Simulation summary

Q: What does HSE06 hybrid DFT give for NiCuAl2 (P4/mmm)?
A: The calculated band gap is 0.0 eV.

Q: What does HSEsol give for CuAgGa4As2Te4 (C222) (at 2 GPa)?
A: The calculated band gap is 0.8 eV.

Task: estimate the HSE06 hybrid DFT result for FeCo3Pt (P21/m).
Answer: calculated band gap 0.0 eV

Q: What does DFT-LDA give for Ag7Al (Fmmm) (+4.5% shear strain between [010] and [100])?
A: The calculated band gap is 0.0 eV.

Task: estimate the r2SCAN meta-GGA result for SrPbMgH6 (P3m1) (+3.6% shear strain between [0001] and [1-100]).
Answer: calculated band gap 1.8 eV

Q: What does HSEsol give for PbSnBeSe3 (I4mm) (remark: doubtful: the gap is so narrow that the bands may be crossed or inverted)?
A: The calculated band gap is 0.1 eV.

Task: estimate the evGW@r2SCAN result for SiO2 (P6222) (-2.4% uniaxial strain along [0001]).
Answer: calculated band gap 9.8 eV
In experiments on unstrained SiO2 (amorphous, fused silica), the band gap is 8.9 eV.

Task: estimate the HSE06 hybrid DFT result for ordered HfZrMo0.75W0.25Ir (P-43m) (+3% biaxial strain in the (001) plane, other dimensions held).
Answer: calculated band gap 0.0 eV

Task: estimate the HSE12s result for PdCoO2 delafossite.
Answer: calculated band gap 0.0 eV
When it is measured, the band gap is 0 eV (delafossite, metallic, no gap).

Task: estimate the AM05 result for Cu2Ag7 (P-31m) (at 6 GPa).
Answer: calculated band gap 0.0 eV

Q: What does mBEEF give for V8FeCoZn2 (I4/mmm) (remark: doubtful)?
A: The calculated band gap is 0.0 eV.

Q: What does RS-DDH give for LaYO3 (P-6m2)?
A: The calculated band gap is 4.1 eV.

Task: estimate the HSE12s result for Co3Ag4Cu5 (P3m1).
Answer: calculated band gap 0.0 eV

Q: What does r2SCAN meta-GGA give for Pt6FeIr (P-3m1) (on the lattice of Rh6FeIr)?
A: The calculated band gap is 0.0 eV.

Q: What does HSE06 hybrid DFT give for Nb6Zn7 (R-3m)?
A: The calculated band gap is 0.0 eV.

Q: What does GW (G0W0 from HSE06) give for Sn4SeS3 (P-1)?
A: The calculated band gap is 0.7 eV.
As measured, SnS0.75Se0.25 (alloy, orthorhombic, Pnma) has a smallest direct gap of 1.2 eV (film, UV-Vis transmission).